DFT results

| compound | space group | case | functional | remark | result | measured |
|---|---|---|---|---|---|---|
| spinel cadmium dichromium tetraoxide | - | - | PBEsol, harmonic, on the crystal relaxed again in that | without LO-TO splitting | highest phonon wavenumber at q = 0 (without LO–TO splitting) 667 1/cm | highest zone-centre phonon 647 cm⁻¹ (cubic spinel, single crystal, 290 K, Raman scattering) |
| D024 ZrPd3 | P63/mmc | - | vdW-DF2 | - | ΔE_f -0.77 eV per atom | formation enthalpy -338 kJ/mol |
| KEuSiS4 | P2_1, No. 4 | - | r2SCAN | - | average volume per atom 25.9 Å3/atom | volume 24.64 Å³/atom (170 K, diffraction) |
| Cs2CdGe3S8 | P212121 | - | PBE0 | - | ΔE_f -0.81 eV per atom | - |
| caesium chromate (Cs2CrO4) | Pnma, No. 62 | - | revPBE | - | average volume per atom 24.6 Å3/atom | volume 20.71 Å³/atom (diffraction) |
| TlTaS3 | Pnma | - | revPBE+D3 | - | average volume per atom 22.1 Å3/atom | volume 22.97 Å³/atom (diffraction) |
| ZrW2O8 | P213 | on the r2SCAN structure | DD-r2SCANH with spin-orbit coupling | - | computed energy band gap 6.65 eV | band gap 4.0 eV (powder) |
| zinc-blende GaN | F-43m | - | r2SCAN+D4 | without LO-TO splitting | highest phonon wavenumber at q = 0 (without LO–TO splitting) 554 1/cm | highest zone-centre phonon 552 cm⁻¹ |
| antifluorite rubidium sulphide | - | - | r2SCAN | - | a 7.772 Å | a = 7.65 Å |
| lacunar spinel GaV4Se8 | F-43m, No. 216 | - | AM05 | - | a 10.006 Å | a = 10.135 Å (diffraction) |
| tetragonal CsO2 | I4/mmm | - | revTPSS | - | average volume per atom 25.1 Å3/atom | volume 24.55 Å³/atom (diffraction) |
| monoclinic zirconium oxide | - | - | revTPSS | - | isotropic shear modulus 90.2 GPa; isotropic Young's modulus 228 GPa; ν (polycrystalline) 0.264; elastic stiffness coefficient c11 281 GPa; elastic stiffness coefficient c12 158 GPa; elastic stiffness coefficient c13 74.0 GPa | shear modulus 97 GPa (baddeleyite), Young's modulus 241 GPa (monoclinic), Poisson's ratio 0.3 (monoclinic, ceramic) |
| PbO-type iron monotelluride | - | - | BEEF-vdW | - | Fe spin moment 2.61 μB | ordered moment 2.3 μB (for Fe, approximate) |
| NaCl-type strontium monotelluride | - | - | PBEsol | - | a 6.607 Å | a = 6.66 Å (NaCl type, 298 K) |
| sulvanite-type copper niobium selenide | - | - | RPBE | - | computed E_g^dir 1.81 eV | smallest direct gap 2.45 eV (powder, optical absorption) |
| B2 cobalt monoaluminide | - | - | r2SCAN | - | bulk modulus B_0 177 GPa | bulk modulus 162 GPa (CsCl type) |
| A15 Nb3Ge | Pm-3n | - | HSE06+D3 | - | ΔE_f -0.45 eV per atom | - |
| chalcopyrite zinc tin diphosphide | I-42d, No. 122 | - | r2SCAN | - | ΔE_f -0.27 eV per atom | formation enthalpy -86.6 kJ/mol |
| hematite (iron sesquioxide) | - | - | rev-vdW-DF2 | - | average volume per atom 9.8 Å3/atom | volume 10.06 Å³/atom (diffraction) |
| rubidium tetrachlorocuprate(II) (Rb2CuCl4) | Cmce, No. 64 | - | r2SCANh | - | elastic stiffness coefficient c33 29.7 GPa; elastic stiffness coefficient c44 14.2 GPa; elastic stiffness coefficient c66 5.4 GPa | - |
| PbSiO3 | P2/c | - | SCAN | - | ΔE_f -2.33 eV per atom | formation enthalpy -1146 kJ/mol (monoclinic) |
| alpha-trilithium nitride | - | - | revPBE | - | average volume per atom 11.4 Å3/atom | volume 11.36 Å³/atom (diffraction) |
| BaFeF4 | Cmc21 | - | r2SCAN+D4 | - | Fe spin moment 3.36 μB | ordered moment 4.2 μB (for Fe) |
| Pr3Ga3Ge2O10S3 | P-62c, No. 190 | - | PBE0 | - | a 10.110 Å; lattice parameter c 7.413 Å | - |
| CsH2PO4 | P21/m | - | LAK | - | a 4.945 Å; b lattice parameter 6.239 Å; lattice parameter c 7.807 Å; beta 108.23 deg | a = 7.912, b = 6.383, c = 4.882 Å (295 K, on the paper's own axes) |
| orthorhombic CuFe2S3 | - | - | r2SCAN+D4 | - | a 6.190 Å; b lattice parameter 10.970 Å; lattice parameter c 6.395 Å | a = 6.459, b = 11.104, c = 6.22 Å (orthorhombic cubanite, single crystal, 300 K, Pcmn setting, single-crystal X-ray diffraction, on the paper's own axes) |
| zinc-blende ZnSe | - | on the r2SCAN structure | r2SCAN0 | - | computed E_g^dir 3.40 eV | band gap 2.58 eV (298 K, direct) |
| rock-salt CaO | Fm-3m | - | optB86b-vdW | - | longitudinal sound speed 8.06 km s⁻¹; transverse sound velocity v_t 4.86 km s⁻¹; T_Debye 668 K | longitudinal speed of sound 8.155 km/s (rock salt, 298 K, Hill average of single-crystal constants, ultrasonic pulse), transverse speed of sound 4.88 km/s (rock salt, polycrystal), Debye temperature 673 K (298 K, from elastic constants, sound velocities) |
| cubic aluminium antimonide | - | - | PBE+D3 | - | highest Γ phonon frequency (with NAC) 333 1/cm; ν_LO(Γ) 333 1/cm | zone-centre LO phonon 345 cm⁻¹ (zincblende, 298 K) |
| gillespite I (BaFeSi4O10) | - | - | r2SCAN+D3 | D3 may have made this false | isotropic shear modulus 28.2 GPa; isotropic Young's modulus 76.8 GPa; ν (polycrystalline) 0.361; elastic stiffness coefficient c11 162 GPa; elastic stiffness coefficient c12 104 GPa; elastic stiffness coefficient c13 63.4 GPa | - |
| paraelectric antimony sulfide iodide | Pnma, No. 62 | - | SCAN | - | bulk modulus B_0 18 GPa | - |
| Cd4As2Br3 | Pa-3 | - | SCAN | - | a 12.697 Å | a = 12.625 Å (150 K, diffraction) |